MS2 run on monoclinic CeClMoO4 (Pc, No. 7) finished: site-resolved spin magnetic moment of Ce = 0.93 μB, site-resolved spin magnetic moment of Mo = 0.01 μB
revTPSS run on α-cerium dicarbide finished: site-resolved spin magnetic moment of Ce = 0.00 μB; vs measured: ordered moment = 1.74 μB (for Ce, 5 K, neutron powder diffraction)